MoPt2-type VPt$_2$, (100) in-plane biaxial strain of +2.4% by LDA => electronic density of states near the Fermi level (within about 0.2 eV) 0.661 states/eV per atom, Fermi-surface average of v$_F$ 4.918 10⁵ m/s, E(ε) − E(0) 27.09 meV per atom, mean in-plane stress σ$_∥$ (positive = tensile) 13.30 GPa
Nb$_2$CAs MAX phase, (0001) in-plane biaxial strain of +1.2% by PBEsol => electronic density of states near the Fermi level (within about 0.2 eV) 0.337 states/eV per atom, E(ε) − E(0) 3.739 meV per atom, mean in-plane stress σ$_∥$ (positive = tensile) 3.836 GPa
half-Heusler NiMnSb by AM05 => electronic density of states near the Fermi level (within about 0.2 eV) 0.247 states/eV per atom, Fermi-surface average of v$_F$ 8.118 10⁵ m/s, spin polarization near the Fermi level 93.15 %, largest on-site spin moment 3.583 Bohr magnetons [expt.: ordered moment = 3.85 μB (for Mn, XMCD sum rules)]
antiperovskite Sc$_3$SnC by PBE => electronic density of states near the Fermi level (within about 0.2 eV) 0.487 states/eV per atom
orthorhombic KHg$_2$ (Imma), under uniaxial strain of -1.2% in the [100] direction by PBE => electronic density of states near the Fermi level (within about 0.2 eV) 0.503 states/eV per atom, E(ε) − E(0) 0.174 meV per atom, longitudinal stress in uniaxial tension (+) or compression (−) -0.119 GPa
rocksalt NbC, (001) in-plane biaxial strain of +1.6%, no out-of-plane cell relaxation by PBE => electronic density of states near the Fermi level (within about 0.2 eV) 0.388 states/eV per atom, Fermi-surface average of v$_F$ 7.773 10⁵ m/s, E(ε) − E(0) 12.96 meV per atom, mean in-plane stress σ$_∥$ (positive = tensile) 11.34 GPa
tetragonal IrO$_2$ (P4$_2$/mnm), under uniaxial strain of +2% in the [001] direction by LDA => electronic density of states near the Fermi level (within about 0.2 eV) 0.450 states/eV per atom, E(ε) − E(0) 7.457 meV per atom, longitudinal stress in uniaxial tension (+) or compression (−) 11.58 GPa
rhombohedral Si$_5$CGe$_4$ (R3m), under uniaxial strain of +1% in the [0001] direction by MS2 => electronic density of states near the Fermi level (within about 0.2 eV) 0.039 states/eV per atom
VOBr, 2D slab, biaxially strained in plane by +0.75% by LDA => electronic density of states near the Fermi level (within about 0.2 eV) 0.827 states/eV per atom, spin polarization near the Fermi level 93.57 %, largest on-site spin moment 1.845 Bohr magnetons, average in-plane stress (tensile positive) 1.242 N/m
W by r²SCAN => electronic density of states near the Fermi level (within about 0.2 eV) 0.392 states/eV per atom, Fermi-surface average of v$_F$ 8.519 10⁵ m/s
CoNiSi4 (P4/mmm), +2% uniaxial strain along [001], other dimensions held by PBEsol => electronic density of states near the Fermi level (within about 0.2 eV) 0.216 states/eV per atom
trigonal MgGe$_2$TiTe$_5$ (P3m1), +0.75% [1$\bar{1}$00]/[0001] shear strain by LAK => electronic density of states near the Fermi level (within about 0.2 eV) 0.318 states/eV per atom, spin polarization near the Fermi level 54.40 %, largest on-site spin moment 0.366 Bohr magnetons